r2SCAN run on CoGe (Pnma) finished: maximum local magnetic moment = 1.02 μB, saturation magnetization = 0.00 T, energy of the lowest non-ferromagnetic order relative to the ferromagnetic state = -55 meV per magnetic atom
r2SCAN+rVV10 run on NiPtCl6 (R3) (remark: the magnetic order is undecided) finished: maximum local magnetic moment = 1.59 μB, saturation magnetization = 0.13 T, energy of the lowest non-ferromagnetic order relative to the ferromagnetic state = 0.0 meV per magnetic atom
r2SCAN run on LiCu2AuF8 (P-1) finished: maximum local magnetic moment = 0.73 μB, saturation magnetization = 0.00 T, energy of the lowest non-ferromagnetic order relative to the ferromagnetic state = -43.3 meV per magnetic atom
r2SCAN run on Co2NiPt (P4/mmm) finished: maximum local magnetic moment = 2.12 μB, saturation magnetization = 1.24 T, absolute value of the spin polarization at EF = 56 %, energy of the lowest non-ferromagnetic order relative to the ferromagnetic state = 114 meV per magnetic atom
PBE run on ScFe2 (Fd-3m) finished: maximum local magnetic moment = 1.73 μB, saturation magnetization = 0.75 T, absolute value of the spin polarization at EF = 31 %, energy of the lowest non-ferromagnetic order relative to the ferromagnetic state = 103 meV per magnetic atom; vs experiment: ScFe2 (P63/mmc): net moment 0.967 μB/atom (at 4.2 K, by magnetometry)
r2SCAN run on Mg2ScRuO6 (R3) finished: maximum local magnetic moment = 1.57 μB, saturation magnetization = 0.00 T, energy of the lowest non-ferromagnetic order relative to the ferromagnetic state = -10.9 meV per magnetic atom
r2SCAN+U run on RbCoO2 (C2/c) finished: maximum local magnetic moment = 2.70 μB, saturation magnetization = 0.00 T, energy of the lowest non-ferromagnetic order relative to the ferromagnetic state = -201 meV per magnetic atom
PBE run on Ta2FeB2 (P4/mbm) finished: maximum local magnetic moment = 1.75 μB, saturation magnetization = 0.00 T, absolute value of the spin polarization at EF = 0.0 %, energy of the lowest non-ferromagnetic order relative to the ferromagnetic state = -27 meV per magnetic atom
r2SCAN+rVV10 run on Co7O12 (R-3) finished: maximum local magnetic moment = 0.36 μB, saturation magnetization = 0.22 T, absolute value of the spin polarization at EF = 100 %, energy of the lowest non-ferromagnetic order relative to the ferromagnetic state = 75 meV per magnetic atom
r2SCAN run on MnFe3Al2 (C2/m) finished: maximum local magnetic moment = 3.09 μB, saturation magnetization = 1.56 T, absolute value of the spin polarization at EF = 43 %, energy of the lowest non-ferromagnetic order relative to the ferromagnetic state = 38 meV per magnetic atom
r2SCAN run on Yb2FeP2 (Cmc21) finished: maximum local magnetic moment = 2.66 μB, saturation magnetization = 0.00 T, absolute value of the spin polarization at EF = 0.0 %, energy of the lowest non-ferromagnetic order relative to the ferromagnetic state = -83.4 meV per magnetic atom
r2SCAN run on Ca2V3O5 (P42/m) finished: maximum local magnetic moment = 2.16 μB, saturation magnetization = 0.00 T, energy of the lowest non-ferromagnetic order relative to the ferromagnetic state = -216 meV per magnetic atom